Q: What does SevenNet-l3i5+D3(BJ) (machine-learned potential) give for monoclinic Ca2CdI2Br4 in C2/m, No. 12?
A: The B_0 is 15 GPa.

Task: estimate the PET-OMAD-S (machine-learned potential) result for Cd4Hg2S3Te3 in Cm.
Answer: Hill shear modulus 11.73 GPa, polycrystalline Young's modulus (Hill) 32.48 GPa, Hill-averaged Poisson ratio 0.385, longitudinal wave speed c_L in a polycrystal 3.161 km/s, transverse sound velocity v_t of the polycrystalline aggregate 1.367 km/s and Debye temperature Θ_D from the average sound velocity 149.1 K

Q: What does r2SCAN meta-GGA give for In4Al3Sb6As in R3m?
A: The volume is 31.7 A^3/atom.

Q: What does PET-OMAD-S (machine-learned potential) give for tetragonal HfNb5Au2 in P-4m2, No. 115?
A: The B_0 is 169 GPa.

Q: What does r2SCAN meta-GGA give for MgZnSSe in R3m (+3% biaxial strain in the (10-10) plane)?
A: The softest optical mode frequency at q = 0 (negative if unstable) is 41.84 cm-1, the relative permittivity ε_r (electronic contribution, averaged over directions) is 4.939 and the directionally averaged long-wavelength refractive index is 2.223.

Task: estimate the optB88-vdW result for W3P in Pm-3n.
Answer: N(E) within ~0.2 eV of E_F 0.589 states/eV per atom

Q: What does r2SCAN meta-GGA give for C15 NbCr2 in Fd-3m, No. 227 (+1.6% uniaxial strain along [001])?
A: The volume is 13.8 A^3/atom.
As measured, unstrained NbCr2 (Fd-3m) has a volume of 14.13 Å³/atom (diffraction).

Task: estimate the DFT (PBEsol) result for Au2InAlS2Se2 in C2.
Answer: volume 23.8 A^3/atom

Q: What does optB86b-vdW give for tetragonal TaRu3 in I4/mmm, No. 139 (on the lattice of WRu3)?
A: The N(E) within ~0.2 eV of E_F is 1.004 states/eV per atom and the ⟨v_F⟩ is 4.626 10⁵ m/s.

Task: estimate the TASK result for monoclinic Cs2PbZn2O4 in C2/m, No. 12.
Answer: effective mass of electrons 0.97 m_e

Task: estimate the r2SCAN meta-GGA result for monoclinic Rb2HgBr3Cl in Cm, No. 8 (on the lattice of K2HgBr3Cl).
Answer: mean NN distance 2.867 Å and mean distance d_avg of the 7 nearest atoms from the Rb site 3.375 Å

Task: estimate the HSEsol result for Cr3N in P6322.
Answer: softest optical mode frequency at q = 0 (negative if unstable) -25.74 cm-1

Task: estimate the PET-OMAD-S (machine-learned potential) result for trigonal CdSn2Se2Te in P3m1, No. 156.
Answer: formation energy per atom -0.39 eV atom⁻¹

Task: estimate the PET-OMAD-S (machine-learned potential) result for orthorhombic PbGe3Si6 in Imm2, No. 44.
Answer: softest optical mode frequency at q = 0 (negative if unstable) 36.42 cm-1

Q: What does HSE06 hybrid DFT give for rhombohedral In3Al2P3As2 in R3m, No. 160?
A: The volume is 24.6 A^3/atom.

Q: What does PET-OMAD-S (machine-learned potential) give for PbHgS2 in P3m1 (remark: without LO-TO splitting)?
A: The maximum zone-center phonon frequency (no LO-TO splitting) is 270 cm-1.

Task: estimate the HSE06 hybrid DFT result for monoclinic La3SbBiAs in C2/c, No. 15 (at 1 GPa).
Answer: volume 33.0 A^3/atom

Q: What does DFT (PBEsol) give for monoclinic NaAlS2 in C2/c, No. 15?
A: The relative permittivity ε_r (electronic contribution, averaged over directions) is 4.287 and the directionally averaged long-wavelength refractive index is 2.071.

Task: estimate the r2SCAN meta-GGA result for orthorhombic CoGe in Pnma, No. 62 (-1% biaxial strain in the (010) plane) (remark: without LO-TO splitting).
Answer: maximum zone-center phonon frequency (no LO-TO splitting) 308 cm-1

Q: What does HSE06 hybrid DFT give for rhombohedral InB4NSb4 in R3m, No. 160?
A: The N(E) within ~0.2 eV of E_F is 0.031 states/eV per atom.

Task: estimate the MACE-MPA-0 (machine-learned potential) result for tetragonal BaCuGe3 in I4mm, No. 107.
Answer: formation energy per atom -0.33 eV atom⁻¹

Q: What does r2SCAN meta-GGA give for orthorhombic ordered InTe0.5S0.5 in Pmn2_1, No. 31 (+2% uniaxial strain along [001])?
A: The calculated band gap is 1.28 eV.

Q: What does DFT (PBEsol) give for tetragonal TaCu3 in P4/mmm, No. 123 (on the lattice of FeCu3)?
A: The mean NN distance is 2.497 Å and the mean distance d_avg of the 12 nearest atoms from the Ta site is 2.532 Å.

Q: What does PET-OMat-S (machine-learned potential) give for cubic LiYAuAl in F-43m, No. 216?
A: The softest optical mode frequency at q = 0 (negative if unstable) is 135.2 cm-1, the mean phonon thermal conductivity κ_ph at a temperature of 300 K is 3.611 W/m·K and the isotopically pure lattice thermal conductivity κ_pure at 300 K, averaged over x, y and z is 3.627 W/m·K.

Task: estimate the HSE06 hybrid DFT result for orthorhombic LaAu in Cmcm, No. 63.
Answer: calculated band gap 0.00 eV

Task: estimate the DFT (PBEsol) result for trigonal KRhTe2 in P-3m1, No. 164.
Answer: formation energy per atom -0.63 eV atom⁻¹

Task: estimate the HSEsol result for tetragonal ordered Na0.5Li1.5S in P-4m2, No. 115.
Answer: calculated E_g (direct) 4.338 eV

Task: estimate the GFN1-xTB (tight binding) result for trigonal ordered AlP0.25As0.75 in P3m1, No. 156.
Answer: B_0 68 GPa

Task: estimate the vdW-DF3-opt2 result for cubic CsRbV2N4 in F-43m, No. 216.
Answer: effective mass of electrons 0.22 m_e

Task: estimate the BLYP result for VNi in Pm-3m.
Answer: magnetization M 0.83 μB/atom

Q: What does MACE-MPA-0 (machine-learned potential) give for tetragonal SnSi6C in P-42m, No. 111 (-2.4% biaxial strain in the (001) plane)?
A: The total energy per atom referenced to zero strain is 6.656 meV atom⁻¹ and the avg. in-plane stress (+ = tension) is -2.360 GPa.

Task: estimate the r2SCAN+D3(BJ) result for triclinic Al2TeSBr2 in P-1, No. 2.
Answer: direction-averaged hole mass m_h (harmonic mean) 1.245 m_e and Γ-point frequency of the computational cell's topmost phonon branch 490.3 cm-1